| Formula | Symmetry | Method | Volume per atom [Å³/atom] | experiment |
|---|---|---|---|---|
| hexagonal Ag1 Ba1 | #194 | r2SCAN+rVV10 | 40.9 | Ag1 Ba1 (Pnma): volume 35.86 Å³/atom (diffraction) |
| triclinic As2 Cd1 P2 Si2 Zn1 | #1 | r²SCAN | 21.3 | - |
| cubic O6 Re1 Tc1 | #225 | r²SCAN | 13.1 | - |
| fcc neodymium | #225 | r2SCAN+rVV10 | 34.9 | Nd (P63/mmc): volume 34.18 Å³/atom (diffraction) |
| YSi3O | P-3m1 | r²SCAN | 18.4 | - |
| trigonal Hf2 Os6 Sc3 W1 | #164 | r²SCAN | 16.3 | - |
| tetragonal Bi2 Na4 Sr1 | #141 | HSE06+D3 | 28.4 | - |
| K8CdZn7As8 | P-6m2 | r2SCAN+rVV10 | 26.1 | - |
| trigonal K1 Sb1 Se6 Sn2 | #162 | r²SCAN | 32.4 | - |
| Mg2NiZnGe2 | P-4m2 | GGA-PBEsol | 16.3 | - |
| orthorhombic B4 La1 W1 | #55 | r²SCAN | 11.6 | - |
| triclinic Cl2 N3 Ru1 | #2 | r2SCAN+rVV10 | 18.1 | - |
| orthorhombic Hg5 Na1 | #71 | r²SCAN | 25.2 | - |
| tetragonal N5 Ti3 | #87 | r²SCAN | 10.6 | - |
| rhombohedral Ge1 Hf1 Ir4 Sb3 Ti3 | #160 | r²SCAN | 19.2 | - |
| tetragonal Hg1 Mg2 Se4 Zn1 | #121 | r2SCAN+rVV10 | 25.7 | - |